With SevenNet-0 (machine-learned potential), we obtain for MgSc2N2F2 (F-43m) (remark: without LO-TO splitting) a highest-frequency Γ mode without LO–TO splitting of 730 1/cm. With CHGNet 0.3.0 (machine-learned potential), we obtain for CsCl-type CoFe (remark: without LO-TO splitting) a highest-frequency Γ mode without LO–TO splitting of 193 1/cm. Measurements on AlN (F-43m) find a highest zone-centre phonon of 646 cm⁻¹ (film, infrared spectroscopic ellipsometry). With r2SCAN, we obtain for rock-salt AlN (remark: without LO-TO splitting) a highest-frequency Γ mode without LO–TO splitting of 475 1/cm. Calculations on ScInAl2O6 (R3) (+1% (11-20) biaxial strain) with PBEsol (remark: without LO-TO splitting) yield a highest-frequency Γ mode without LO–TO splitting of 672 1/cm. With RPBE, we obtain for GeSi3O8 (Cmmm) (remark: without LO-TO splitting) a highest-frequency Γ mode without LO–TO splitting of 869 1/cm. Calculations on antiperovskite Ca3NBi (Pm-3m) with PET-OMat-S (machine-learned potential) (remark: without LO-TO splitting) yield a highest-frequency Γ mode without LO–TO splitting of 286 1/cm. Calculations on W2MoCrN4 (P-3m1) with LDA (remark: doubtful; without LO-TO splitting) yield a highest-frequency Γ mode without LO–TO splitting of 658 1/cm. With LDA, we obtain for SnGeSi4 (P3m1) (uniaxial [1-100] strain of -1.5%) (remark: without LO-TO splitting) a highest-frequency Γ mode without LO–TO splitting of 478 1/cm. With PET-OMat-S (machine-learned potential), we obtain for Ag2CoAl (P3m1) (remark: without LO-TO splitting) a highest-frequency Γ mode without LO–TO splitting of 318 1/cm. Calculations on AuLi (P63/mmc) (fixed AuSn cell) with PBEsol (remark: without LO-TO splitting) yield a highest-frequency Γ mode without LO–TO splitting of 259 1/cm. With PBEsol, we obtain for CuAlCl4 (P-42c) (uniaxial [001] strain of +0.5%) (remark: without LO-TO splitting) a highest-frequency Γ mode without LO–TO splitting of 501 1/cm. With PBE+D3, we obtain for GeSSe (P3m1) (uniaxial [1-100] strain of +0.5%) (remark: without LO-TO splitting) a highest-frequency Γ mode without LO–TO splitting of 347 1/cm. In experiments on unstrained CoSi (P213), the highest zone-centre phonon is 420 cm⁻¹ (single crystal, infrared reflectivity). Calculations on B20 CoSi (-3% (001) biaxial strain) with PBEsol (remark: without LO-TO splitting) yield a highest-frequency Γ mode without LO–TO splitting of 484 1/cm. With PBEsol, we obtain for TiSiO4 (Cmmm) (uniaxial [001] strain of +3%) (remark: without LO-TO splitting) a highest-frequency Γ mode without LO–TO splitting of 842 1/cm. With RPBE, we obtain for Li2PbNSb (P4/mmm) (remark: without LO-TO splitting) a highest-frequency Γ mode without LO–TO splitting of 370 1/cm. Calculations on Pt2CuAl6 (I4/mmm) (biaxially strained by +1.5% in the (001) plane, cell otherwise fixed) with MACE-MPA-0 (machine-learned potential) (remark: without LO-TO splitting) yield a highest-frequency Γ mode without LO–TO splitting of 277 1/cm. Calculations on B2 NiTi (Pm-3m) with EAM (force field) (remark: without LO-TO splitting) yield a highest-frequency Γ mode without LO–TO splitting of 267 1/cm. Calculations on Cd2AsBr (P3m1) with PBE+D3(BJ) (remark: without LO-TO splitting) yield a highest-frequency Γ mode without LO–TO splitting of 197 1/cm. With PW91, we obtain for a 2D sheet of GaP (remark: without LO-TO splitting) a highest-frequency Γ mode without LO–TO splitting of 438 1/cm. Calculations on Gd2O2Se (P-3m1) with PBEsol (remark: without LO-TO splitting) yield a highest-frequency Γ mode without LO–TO splitting of 429 1/cm. Calculations on Hf2PtNiSn2 (R3m) with MACE-MPA-0 (machine-learned potential) (remark: without LO-TO splitting) yield a highest-frequency Γ mode without LO–TO splitting of 215 1/cm. With LAK, we obtain for antifluorite Rb2O (remark: without LO-TO splitting) a highest-frequency Γ mode without LO–TO splitting of 186 1/cm. Calculations on Fe3Co4Ni5 (P2/m) with MACE-MPA-0 (machine-learned potential) (remark: without LO-TO splitting) yield a highest-frequency Γ mode without LO–TO splitting of 252 1/cm. With LAK, we obtain for rock-salt LaTe (remark: without LO-TO splitting) a highest-frequency Γ mode without LO–TO splitting of 142 1/cm.